Simulation summary

We ran GGA-PBE on Ba [Im-3m] and found that its atomic volume is 63.6 Å³ per atom. As measured, it has a volume of 62.50 Å³/atom (5 K, diffraction). When CuAu-ordered GaAlAs2 [P-4m2] is calculated with GGA-PBEsol, the atomic volume is 22.8 Å³ per atom. We ran PET-MAD-S 1.6 (machine-learned potential) on β1-Cu3Al (external pressure of 20 GPa) and found that its atomic volume is 10.8 Å³ per atom. We ran rev-vdW-DF2 on fluorite-type AuAl2 and found that its atomic volume is 18.3 Å³ per atom. In experiments on AuAl2 (Fm-3m), the volume is 18.00 Å³/atom (diffraction). When LiN3 [R-3m] is calculated with r²SCAN, the atomic volume is 10.8 Å³ per atom. When Zr2CN [P4/nmm] (superlattice period 2 + 2) is calculated with GGA-PBEsol, the atomic volume is 12.3 Å³ per atom. We ran GGA-PBEsol on löllingite-type RuAs2 and found that its atomic volume is 16.6 Å³ per atom. When it is measured, the volume is 16.61 Å³/atom (diffraction). We ran GGA-PBEsol on B1 CdO (uniaxial strain ε = +1.6% along [111]) and found that its atomic volume is 13.0 Å³ per atom. Measurements on unstrained CdO (Fm-3m) find a volume of 12.94 Å³/atom (diffraction). We ran r²SCAN on Ag2PtCl6 [Fm-3m] and found that its atomic volume is 23.0 Å³ per atom. When cubic ScF3 is calculated with AM05, the atomic volume is 16.5 Å³ per atom. Experimentally, ScF3 (Pm-3m) has a volume of 16.15 Å³/atom (300 K, diffraction). We ran GGA-PBEsol on In3NP2 [Imm2] and found that its atomic volume is 21.6 Å³ per atom. When Ca2AsI [R-3m] is calculated with PBEsol+D3, the atomic volume is 28.8 Å³ per atom. In experiments on it, the volume is 31.10 Å³/atom (diffraction).